Calculated properties

Sr3Ga2O6 (C2/m) by DD-r2SCANH with spin-orbit coupling -> DD-r²SCANH direct–fundamental gap difference Eg,dir − Eg 0.09 eV
CaTi16C8As7 (P-6m2) by r²SCAN -> K0 158 GPa
Y4ZnTe3 (Cmmm) by r2SCAN+rVV10 -> calculated energy gap 0.00 eV
zinc-blende TlP by r²SCAN -> volume 27.6 Å³/atom
La3Ni2O7 (Cmcm) by r²SCAN -> density 7.12 g/cm^3, formation energy ΔEcp relative to the most competing phases -3 meV/atom
CuAs2O6(11-1) slab (C2/m) by r2SCAN+U+rVV10 -> γ_surf 1.19 J/m²
HfSi2O6 (C2/c) by r²SCAN -> density 4.66 g/cm^3, formation energy ΔEcp relative to the most competing phases 78 meV/atom, atomisation energy per atom 6.87 eV atom⁻¹
Au2TlBi2 (C2/m) by r2SCAN+rVV10 -> shear modulus of elasticity 17 GPa, Young modulus 47 GPa
K3GaSe3 (P21/c) by r²SCAN -> volume 31.4 Å³/atom
Bi16HfO19(SO3)7 (P1) by HSE06 -> calculated energy gap 3.46 eV
ZrGe2O6 (Pbcn) by HSE06 -> calculated direct gap Eg^dir 4.91 eV
CsSrI3 (Cmcm) by an estimate of Ce³⁺'s light (r2SCAN+U ΔSCF and a learned potential's force constants, scaled to measurement) -> est. Ce(III) 5d-to-4f transition energy in emission 3.08 eV
ErMoO4Br (P-1) by the study of doping limits (r2SCAN, against HSE06's band edges) -> p-type doping limit above the VBM 0.35 eV
Sr5V3O13 (P63/m) by HSE06 -> calculated energy gap 3.46 eV
Ti10Ga3Sb3 (P-62m) by r²SCAN -> K0 123 GPa
NaSrHfSbO6 (F-43m) by HSE06 -> calculated direct gap Eg^dir 5.46 eV
Ge4TeSe3 (Pmn21), Ge_{Se} defect by r2SCAN+rVV10, against HSE06's band edges -> acceptor ionization energy 0.22 eV, deepest defect energy level (above the VBM or below the CBM, whichever is closer) 0.22 eV
Ca2MnTaO6 (P21/m) by r2SCAN+U -> maximum local magnetic moment 3.39 Bohr magnetons, magnetisation μ0M 0.00 T, energy gain of the FM state over the most stable alternative spin configuration -3 meV per magnetic atom
MgZn4S5 (P3m1) by an optimally tuned hybrid with spin-orbit coupling -> calculated energy gap 4.49 eV
Ba2Sn3O8 (C2/m) by r²SCAN -> E_f -2.28 eV atom⁻¹
CeNBr (P4/nmm), Zn_{i} defect by r2SCAN, against HSE06's band edges (remark: relaxed again to a c axis 13% longer than its try's) -> deepest defect energy level (above the VBM or below the CBM, whichever is closer) 0.46 eV
Zr5Ge3 (P63/mcm) by r2SCAN+rVV10 -> shear modulus of elasticity 83 GPa, Young modulus 205 GPa
marcasite-type CuSe2 by r²SCAN -> volume 19.6 Å³/atom; vs expt.: volume = 19.43 Å³/atom (diffraction)
CoIn24Si11S36 (P1) by r2SCAN+rVV10 (remark: the magnetic order is undecided) -> magnetic moment per atom 0.04 μ_B/atom